| Formula | Symmetry | Case | Method | Result | experiment |
|---|---|---|---|---|---|
| HgCdS$_{2}$ | I$\bar{4}$2d, #122 | - | r²SCAN+rVV10 | density ρ 6.18 g/cm3; E$_{compound}$ − E$_{competing}$ phases 26 meV per atom; cohesive energy per atom 2.54 eV atom⁻¹ | - |
| NbCo$_{3}$B$_{2}$ | R$\bar{3}$m, #166 | - | DFT-PBE | density ρ 8.24 g/cm3; E$_{compound}$ − E$_{competing}$ phases -45 meV per atom; cohesive energy per atom 6.24 eV atom⁻¹; N(E$_{F}$) 0.37 per eV per atom | - |
| SrZn2 | Cmcm | no spin | DFT-r2SCAN | density ρ 4.54 g/cm3; cohesive energy per atom 1.60 eV atom⁻¹; N(E$_{F}$) 0.58 per eV per atom | - |
| Cs$_{4}$BiSbCl$_{12}$ | R$\bar{3}$m, #166 | - | DFT-HSE06 | theoretical E$_{g}$ (direct) 1.13 eV | - |
| Cs3CoBr5 | I4/mcm | double counting: following, kelvin: 600 | PBEsol+DMFT at 600 K | magnetic-ion contribution to the states at the poorer edge of that gap 73 % | - |
| WB3P5 | P63mc | - | DFT-r2SCAN | density ρ 5.19 g/cm3; E$_{compound}$ − E$_{competing}$ phases 25 meV per atom; cohesive energy per atom 5.26 eV atom⁻¹ | - |
| TlCuF$_{5}$ | C2/c, #15 | - | r²SCAN+rVV10 | magnetic moment per atom 0.00 μ_B/atom | - |
| La$_{2}$PtCuSn$_{4}$ | I$\bar{4}$2m, #121 | - | DFT-r2SCAN | volume 24.8 Å³ per atom | - |
| K3I6Br | C2/m | - | r²SCAN+rVV10 | enthalpy of formation -1.03 eV atom⁻¹ | - |
| Hf$_{5}$Ga$_{4}$Pb | Pmmn, #59 | - | DFT-r2SCAN | volume 19.6 Å³ per atom | - |
| Ti$_{2}$SiO$_{5}$ | I4$_{1}$/amd, #141 | - | r²SCAN+U | magnetic moment per atom 0.00 μ_B/atom | - |
| TiV$_{2}$H$_{6}$ | I4/mmm, #139 | - | DFT-PBEsol | theoretical E$_{g}$ 0.00 eV | - |
| lacunar spinel GaV$_{4}$Se$_{8}$ | F$\bar{4}$3m, #216 | - | DFT-PBE | largest site-resolved magnetic moment 1.17 μB; J$_{s}$ 0.22 T; absolute spin polarisation at the Fermi level 100 %; energetic preference for ferromagnetism over the lowest-lying alternative ordering 12 meV per magnetic atom | GaV4Se8 (rhombohedral distorted lacunar spinel, R3m): saturation moment per atom 0.06538 μB (1.8 K, SQUID magnetometry) |
| RbWBr$_{6}$ | C2/c, #15 | - | r²SCAN+U+rVV10 | volume 30.8 Å³ per atom | - |
| Y2Ta3Si2B2 | P21/c | - | DFT-PBE | density ρ 9.09 g/cm3; E$_{compound}$ − E$_{competing}$ phases 241 meV per atom; cohesive energy per atom 6.58 eV atom⁻¹; N(E$_{F}$) 0.49 per eV per atom | - |
| vacancy-ordered double perovskite Cs$_{2}$TeBr$_{6}$ | - | - | the RPA on the volume (on PBEsol's orbitals) | V$_{0}$ (RPA) 35.79 Å³ per atom | volume 35.71 Å³/atom (diffraction) |
| TiCoB | P$\bar{6}$2m, #189 | compare: mixture | DFT (LDA) | DFT-LDA atomic volume 9.71 Å³ per atom; LDA-calculated formation enthalpy ΔH$_{f}$ at 0 K -0.799 eV atom⁻¹ | - |
| KCu4Te3Se | R-3m | - | DFT-r2SCAN | enthalpy of formation -0.33 eV atom⁻¹ | - |
| HgSi2O4 | P6/mmm | - | r²SCAN+rVV10 | compression modulus 49 GPa | - |
| TaCoB$_{2}$ | Pnma, #62 | - | DFT-PBE | magnetic moment per atom 0.00 μ_B/atom | - |
| Pr$_{2}$CuSb$_{4}$ | P$\bar{4}$m2, #115 | - | r²SCAN+rVV10 | density ρ 7.34 g/cm3; E$_{compound}$ − E$_{competing}$ phases -3 meV per atom; N(E$_{F}$) 0.30 per eV per atom | - |
| Li$_{3}$PdF$_{5}$ | Cmcm, #63 | - | DFT-r2SCAN | enthalpy of formation -2.52 eV atom⁻¹ | - |
| Cs$_{2}$LiLuF$_{6}$ | Fm$\bar{3}$m, #225 | - | DFT-r2SCAN | enthalpy of formation -3.57 eV atom⁻¹ | - |
| Cs$_{2}$LaGaBr$_{6}$ | R$\bar{3}$, #148 | - | DFT-r2SCAN | magnetic moment per atom 0.00 μ_B/atom | - |